Simulation summary

crystal; space group; functional; remark; E_f [eV per atom]; lab value
K₃OI; Pm-3m; PBEsol+D3(BJ); -; -1.49; -
B2 rhodium aluminide; -; DFT (PBEsol); -; -1.09; formation enthalpy = -212.7 kJ/mol, or -1.102 eV/atom (powder, direct synthesis calorimetry)
pyrite FeS2; Pa-3; DFT (PBEsol); -; -0.71; formation enthalpy = -177.9 kJ/mol (298 K)
SrPb₃Te₄; Pm-3m; DFT (PBE); -; -0.73; -
Y3LuPt4Sb4; P-43m; DFT (PBEsol); -; -1.22; -
InPS₄; I-4; AM05; -; -0.34; -
Ag2InSn; P4/mmm; SevenNet-0 (machine-learned potential); doubtful: it relaxed to a cell whose proportions differ from the given one's by over 8%; 0.02; -
CsCl-type LiAg; -; DFT (PBEsol); -; -0.18; -
InAl₂N₃; P3m1; PET-OMAD-S (machine-learned potential); -; -0.89; -
YGaN₂; P3m1; SevenNet-l3i5 (machine-learned potential); -; -0.83; -
TiNb₂C₃; P-3m1; DFT (r2SCAN); -; -0.83; -
Rb₂PdF₆; Fm-3m; PET-MAD-S 1.6 (machine-learned potential); -; -2.36; -
Hf₃TiH₈; I4/mmm; PET-OMAD-S (machine-learned potential); -; -0.58; -
ScInN₂; P3m1; DFT (PBE); -; -0.78; -
ZrCoAs; F-43m; DFT-LDA; -; -0.97; -
LiBeAs; P4/nmm; DFT (PBEsol); -; -0.49; -